Calculated properties

crystal; space group; functional; remark; result; expt.
KMgRhCl6; P312, no. 149; r²SCAN+rVV10; -; bulk modulus 24 GPa; -
ScZrZn; Cmcm, no. 63; r2SCAN; -; "electrons per atom (filled shells, Sc 3d) 1.9; band centre from the Fermi level (filled shells, Sc 3d) -1.38 eV; electrons per atom (filled shells, Zr 4d) 3.3; band centre from the Fermi level (filled shells, Zr 4d) -1.34 eV; electrons per atom (filled shells, Zn 3d) 9.9; band centre from the Fermi level (filled shells, Zn 3d) -7.24 eV"; -
La2Sc2CSb2; I4/mmm, no. 139; r2SCAN; -; "reflectance (450 nm) 38 %; reflectance (550 nm) 35 %; reflectance (633 nm) 32 %; reflectance (650 nm) 32 %"; -
ordered Ba0.25Sr0.75Cl2; I4/mmm, no. 139; HSE06; -; "calculated least direct gap 6.61 eV; calculated band gap with spin-orbit coupling 6.61 eV"; -
BaCu4Si2; Cmmm, no. 65; r2SCAN; -; "unscreened plasma energy of free electrons 5.36 eV; least unscreened plasma energy over polarisations 4.84 eV; lowest plasmon 12.21 eV; plasmonic quality −ε1/ε2 at 633 nm 0.14; sunlight absorbed by an opaque piece 41 %; daylight through a 10 nm film 34 %"; -
Sr3Ir2Ga4; C2/m; r2SCAN; -; resistivity times mean free path along worst axis 60.7 ×10⁻¹⁶ Ω m²; -
La2Au3GaGe4; P-4m2; r2SCAN; -; states at the Fermi level per eV per atom of its element (Ge 4p) 0.23; -
Co2Se2ICl; Pmm2, no. 25; r²SCAN+rVV10; -; "nearest neighbours (Co–Cl) 2.31 Å; nearest neighbours (Co–Se) 2.35 Å; nearest neighbours (Co–I) 2.54 Å"; -
MgPt2AuO6; Cmmm; r2SCAN; -; "nearest neighbours (Au–O) 1.99 Å; nearest neighbours (Pt–O) 2.04 Å; nearest neighbours (Mg–O) 2.21 Å"; -
Cs2Tb2NpSe6; C2/m, no. 12; r²SCAN+rVV10; 4f levels left out; "energy above hull 1 meV/atom; density 5.64 g/cm³; net moment without 4f moments 0.00 μB per formula unit"; -
RhPt7; Fm-3m, no. 225; r2SCAN; -; "log moment slope with log volume 7.68; hydrostatic bulk modulus 257 GPa"; -
Ir2AuIn4; R-3m, no. 166; r2SCAN; -; "mean Bader charge (Ir) -1.15 e; mean Bader charge (Au) -0.61 e; mean Bader charge (In) 0.73 e"; -
KAsO3; P212121; r2SCAN; -; r2SCAN gap without the coupling 4.18 eV; -
Ga3V8Mo4S24; P1; r2SCAN; -; "mean Bader basin volume (Ga) 12.5 Å³; mean Bader basin volume (V) 9.1 Å³; mean Bader basin volume (Mo) 13.1 Å³; mean Bader basin volume (S) 22.0 Å³"; -
CeTa4O12; I4/mmm; r²SCAN shifted to the HSE06 gap; -; "refractive index at long wavelengths 2.19; electronic permittivity 4.82; refractive index at 589 nm 2.31; birefringence at long wavelengths 0.175; birefringence at 589 nm 0.194; Abbe number 11"; -
RbCaMn2Br8; P-3, no. 147; r²SCAN+U+rVV10; -; "field gradient Vzz (Rb) 0.05 ×10²¹ V/m²; field gradient's asymmetry (Rb) 0.00; quadrupole coupling size (Rb) 0.174 MHz; highest NQR line (Rb) 0.087 MHz; field gradient Vzz (Ca) -0.60 ×10²¹ V/m²; field gradient's asymmetry (Ca) 0.00"; -
CaHgTi2O6; C2/c; r2SCAN; -; "quadrupole coupling size (Ti) 12.2 MHz; highest NQR line (Ti) 2.46 MHz"; -
BCAO; P-1, no. 2; r²SCAN+U; -; volume 13.7 Å³ per atom; BaCo2(AsO4)2 (R-3): volume = 13.08 Å³/atom (293 K, diffraction)
K2Au2PaTe4; C2/m, no. 12; r²SCAN+rVV10; -; "band centre from the valence band top (filled shells, Pa 5f) -0.72 eV; electrons per atom (filled shells, Te 5s) 1.8; band centre from the valence band top (filled shells, Te 5s) -11.31 eV; electrons per atom (filled shells, Te 5p) 4.5; band centre from the valence band top (filled shells, Te 5p) -2.62 eV"; -
Y2Zn2Al; Cmmm, no. 65; r2SCAN; -; energy of formation -0.43 eV per atom; -
Ca2Pd3AuSn4; P-4m2, no. 115; r2SCAN; -; "unscreened plasma energy of free electrons 5.16 eV; least unscreened plasma energy over polarisations 3.73 eV; lowest plasmon 11.83 eV; plasmonic quality −ε1/ε2 at 633 nm 1.1; sunlight absorbed by an opaque piece 32 %; daylight through a 10 nm film 44 %"; -
CaTiPt2; P4/mmm, no. 123; r2SCAN; -; "states at Fermi level with spin-orbit coupling 0.71 per eV per atom; cohesive energy with spin-orbit coupling 5.19 eV/atom"; -
Y3ZnSn3; C2/m, no. 12; r2SCAN; -; "nearest neighbours (Zn–Sn) 2.70 Å; nearest neighbours (Sn–Sn) 2.99 Å; nearest neighbours (Y–Sn) 3.09 Å"; -
Y2Mg3Cu4; C2/m, no. 12; r2SCAN; -; bulk modulus 67 GPa; -